Computed values

formula & space group & system & theory & remark & result & lab value \\
\hline
monoclinic PtIr$_3$GeSi$_3$ & No. 6 & - & r2SCAN+rVV10 & - & mean atomic volume 14.6 Å^3/atom & - \\
monoclinic In & No. 12 & - & revPBE & - & DOS within ~0.4 eV of E$_F$ 0.479 states/eV per atom & - \\
Pb2SeTe & - & sheet & rev-vdW-DF2 & - & CBM effective mass 0.15 mₑ & - \\
monoclinic AgCuGeTe$_3$ & No. 8 & - & GGA-PBE & - & frequency of the lowest Γ-point optical mode (negative values denote imaginary frequencies) 32.69 1/cm & - \\
orthorhombic strontium zirconium oxide SrZrO$_3$ & No. 62 & [010] axis strained uniaxially by -1.5% & rigid-ion Morse (force field) & - & strain energy E$_s$ 2.872 meV atom⁻¹; uniaxial stress (tension positive) -4.449 GPa & - \\
trigonal Ti$_2$Mo$_2$SeTe$_7$ & No. 156 & -2.4% equibiaxial strain in (0001) & DFT-LDA & - & DOS within ~0.4 eV of E$_F$ 0.558 states/eV per atom; strain energy E$_s$ 11.14 meV atom⁻¹; avg. in-plane stress (+ = tension) -2.866 GPa & - \\
rhombohedral magnesium lanthanum tantalum oxide Mg$_2$LaTaO$_6$ & No. 148 & - & HSE06@PBE & - & calculated band-gap energy 6.12 eV & - \\
NaCl-type NaBr & - & +4.5% biaxial strain in (001), no Poisson relaxation & PET-OMat-S (machine-learned potential) & without LO-TO splitting & maximum zone-center phonon frequency (no LO-TO splitting) 124 1/cm & NaBr (Fm-3m): highest zone-centre phonon 135 cm⁻¹ (film, far-infrared transmission) \\
hexagonal intermetallic Mn$_3$IrAl$_3$Sn & No. 187 & -0.8% equibiaxial strain in (0001) & MACE-MPA-0 (machine-learned potential) & - & strain energy E$_s$ 1.201 meV atom⁻¹; avg. in-plane stress (+ = tension) -1.688 GPa & - \\
monoclinic cadmium zinc telluride Cd$_5$Zn$_3$Te$_8$ & No. 8 & - & PBE+D3(BJ) & - & calculated band-gap energy 0.69 eV & - \\
rock-salt LiCl & No. 225 & - & r²SCAN & without LO-TO splitting & maximum zone-center phonon frequency (no LO-TO splitting) 193 1/cm & LiCl (Fm-3m): highest zone-centre phonon 201 cm⁻¹ (film, far-infrared transmission) \\
NiAs-type NiBi & - & [0001] axis strained uniaxially by +2% & GGA-PBEsol & - & DOS within ~0.2 eV of E$_F$ 0.632 states/eV per atom; average v$_F$ 6.309 10⁵ m/s; strain energy E$_s$ 2.010 meV atom⁻¹; uniaxial stress (tension positive) 1.641 GPa & - \\
monoclinic tantalum molybdenum carbide TaMoC$_2$ & No. 12 & - & GGA-PBE & doubtful & DOS within ~0.4 eV of E$_F$ 0.436 states/eV per atom & - \\
tetragonal barium thulium nickel selenide BaTm$_2$NiSe$_5$ & No. 140 & - & GGA-PBE & - & unit cell dimension a 7.876 Å; c lattice constant 14.11 Å & - \\
orthorhombic Nb$_4$CN$_3$ & No. 65 & - & r²SCAN & - & distance from niobium to the furthest atom in its first coordination sphere 2.296 Å & - \\
trigonal WMoS$_2$Se$_2$ & No. 156 & - & rev-vdW-DF2 & - & calculated band-gap energy 0.70 eV & WMoS2Se2 (alloy, P63/mmc): optical gap 1.74 eV (nanostructure, UV-Vis absorbance) \\
β-InSe & No. 194 & - & PBE+D3 & - & C33 38.93 GPa; C44 8.49 GPa & - \\
rutile SnO2 & P42/mnm & - & r²SCAN & without LO-TO splitting & maximum zone-center phonon frequency (no LO-TO splitting) 764 1/cm & highest zone-centre phonon 782 cm⁻¹ (rutile, single crystal, B2g, Raman active) \\
cubic perovskite NaNbO$_3$ & - & - & GGA-PBEsol & - & Poisson's ratio from the Hill-averaged bulk and shear moduli 0.265; polycrystalline longitudinal elastic wave velocity v$_l$ 8.734 km/s; aggregate shear-wave velocity V$_S$ 4.941 km/s; Debye temperature from elastic constants 709.6 K & - \\
orthorhombic intermetallic FeCoNi$_2$ & No. 47 & -3% equibiaxial strain in (001) & GGA-PBEsol & - & distance from nickel to the furthest atom in its first coordination sphere 2.537 Å; strain perpendicular to the (001) plane 2.134 % & - \\
Al2 Lu1 O6 Y1 & R32 & (0001)-plane biaxial strain: +2% & GGA-PBE & doubtful & CBM effective mass 0.55 mₑ & - \\
tantalum iridium telluride TaIrTe$_4$ & - & two-dimensional structure, strained -0.5% along both in-plane axes & GGA-PBEsol & - & strain energy E$_s$ 0.633 meV atom⁻¹; avg. in-plane σ$_{2D}$ (tension > 0) -0.498 N/m & - \\
monoclinic calcium magnesium chloride CaMgCl$_4$ & No. 12 & [010] axis strained uniaxially by -1% & r2SCAN+D4 & doubtful: it includes the strain energy of another functional's geometry & strain energy E$_s$ 0.519 meV atom⁻¹ & - \\
alpha′-Ag$_3$In & - & - & RPBE & - & DOS within ~0.2 eV of E$_F$ 0.288 states/eV per atom; average v$_F$ 12.52 10⁵ m/s & - \\
monoclinic indium sulfide InS & No. 12 & - & DFT-LDA & doubtful: it includes the strain energy of another functional's geometry & energy relative to the P63/mmc phase -29.64 meV atom⁻¹ & - \\
SrCdO2 & P4/mmm & - & GGA-PBE & - & formation energy per atom -1.84 eV/atom & - \\
trigonal hafnium molybdenum nitride HfMo$_3$N$_4$ & No. 164 & - & r²SCAN & - & DOS within ~0.2 eV of E$_F$ 0.346 states/eV per atom & - \\
TaNbN2 & Amm2 & +0.5% uniaxial strain along [100] & GGA-PBE & - & mean atomic volume 10.8 Å^3/atom & - \\
gallium sulfide GaS & - & two-dimensional structure, +6% in-plane uniaxial strain perpendicular to the shortest lattice vector, other dimensions fixed & GGA-PBE & without LO-TO splitting & maximum zone-center phonon frequency (no LO-TO splitting) 337 1/cm & - \\
tetragonal strontium zirconium titanium oxide Sr$_2$ZrTiO$_6$ & No. 87 & - & DFT-LDA & - & calculated band-gap energy 2.55 eV & - \\
monoclinic NaCrGe$_2$O$_6$ & No. 15 & - & PBE+U & - & net magnetization 0.30 Bohr magnetons per atom & - \\
hafnium telluride HfTe$_2$ & - & two-dimensional structure, strained +3% along both in-plane axes & GGA-PBE & - & electron affinity χ 4.72 eV & - \\